First-principles data

According to DFT-PBEsol, Pb2 Sb2 Te5 (space group Cm) has a V/N of 33.6 Å³ per atom.
According to DFT-PBE, Al1 H3 (space group R-3c) (+1% strain applied along the [0001] axis) has a lowest zone-center optical phonon frequency (negative if imaginary) of 306.5 cm⁻¹.
According to Stillinger-Weber (force field), ZnHgSSe (space group R3m) (+2% uniaxial strain along [11-20]) has a V/N of 24.2 Å³ per atom.
According to LAK, C7 Hf1 Ti6 (space group R-3m) has a V/N of 10.7 Å³ per atom.
According to DFT-PBE, La1 Li3 P1 Sb1 (space group P3m1) (remark: without LO-TO splitting) has a highest optical phonon frequency at Γ of 417 cm⁻¹.
According to PET-OMat-S (machine-learned potential), C4 Hf3 N1 Zr2 (space group Cm) (-3% isotropic strain within the (100) plane) has an elastic strain energy of 37.72 meV/atom and a direction-averaged in-plane stress σip (positive for tension) of -16.89 GPa.
According to DFT-PBE, ordered Ga₀.₅Al₀.₅As₀.₅Sb₀.₅ (space group Pmm2) has an E_form of -0.26 eV per atom.
At the DFT-r2SCAN level, Ba1 F6 Te1 (space group Fdd2) (+1% strain applied along the [010] axis) shows an a-axis length of 15.05 angstrom, a b-axis lattice constant of 15.35 angstrom, a lattice parameter c of 8.876 angstrom, a volumetric mass density of 4.907 g/cm³, an average nearest-neighbor distance of 2.122 angstrom and a minimum distance from Ba to its nearest neighbors of 2.600 angstrom. In experiments on Ba1 F6 Te1 (Fdd2), a = 15.059, b = 15.206, c = 9.005 Å (diffraction, on the paper's own axes).
According to rev-vdW-DF2, SnHfO4 (space group Cmmm) has a V/N of 12.6 Å³ per atom.
According to DFT-r2SCAN, ordered HfGe₀.₅Si₀.₅O₄ (space group I-4m2) has a V/N of 11.1 Å³ per atom.
According to DFT-PBEsol, alpha-Al₂O₃ (space group R-3c) (at a pressure of 12 GPa) has an ε(0) of 9.2. Experimentally, Al2O3 (corundum, R-3c) at ambient pressure has a static permittivity of 9.8 (substrate ceramic).
At the r²SCAN+rVV10 level, C3 Ge3 Hf1 Pb5 (space group P3m1) shows a N(E) within ~0.4 eV of EF of 0.448 states/eV per atom.
At the BLYP level, Mo3 Ta2 W2 (space group C2/m) (-1.6% isotropic strain within the (001) plane) shows a N(E) within ~0.2 eV of EF of 0.482 states/eV per atom.
According to DFT (LDA), an atomically thin sheet of ordered SnS₁.₂₅Se₀.₇₅ (+1% in-plane uniaxial strain perpendicular to the shortest lattice vector, other dimensions fixed) has a theoretical lowest direct band-gap energy E_dir of 0.912 eV.
According to SevenNet-l3i5 (machine-learned potential), Zn2SeTe (space group R3m) has a V/N of 26.6 Å³ per atom.
According to PBE+D3(BJ), cristobalite-like BPO₄ (+1% strain applied along the [100] axis) (remark: doubtful) has a hole effective mass (harmonic mean over directions) of 2.277 m0.
At the DFT-PBE level, ordered Sc₀.₅Al₀.₅N (space group R3m) shows a bulk modulus K of 157 GPa.
At the PBE0@PBE level, an atomically thin sheet of Mo1 S3 Se3 W2 (under an in-plane biaxial strain of +2%) shows a theoretical lowest direct band-gap energy E_dir of 2.612 eV.
At the DFT-PBEsol level, CrReS6 (space group P4/m) shows a volumetric mass density of 4.725 g/cm³, an average nearest-neighbor distance of 2.162 angstrom, an a-axis length of 5.819 angstrom, a lattice parameter c of 4.468 angstrom and a mean Cr-site bond distance (CN = 6) of 2.246 angstrom.
According to DFT-r2SCAN, ordered GaP₀.₅Sb₀.₅ (space group R3m) (at the lattice parameters of Ga₂AsSb) has a N(E) within ~0.2 eV of EF of 0.022 states/eV per atom.
According to PBE+U, Ge2 Ni1 O7 Sr2 (space group P2₁2₁2) has an a-axis length of 8.172 angstrom, a b-axis lattice constant of 8.402 angstrom and a lattice parameter c of 5.362 angstrom.
At the DFT-PBEsol level, Pb3 S2 Se1 (space group I4/mmm) ((001) plane strained biaxially by +1%, remaining dimensions unchanged) shows an elastic strain energy of 2.433 meV/atom and a direction-averaged in-plane stress σip (positive for tension) of 1.484 GPa.
At the DFT (LDA) level, an atomically thin sheet of In1 Se1 shows an ionisation energy of 6.17 eV.
According to DFT-r2SCAN, Cu3Se2 (space group P-421m) has a V/N of 17.4 Å³ per atom. Measurements on it find a volume of 17.54 Å³/atom (diffraction).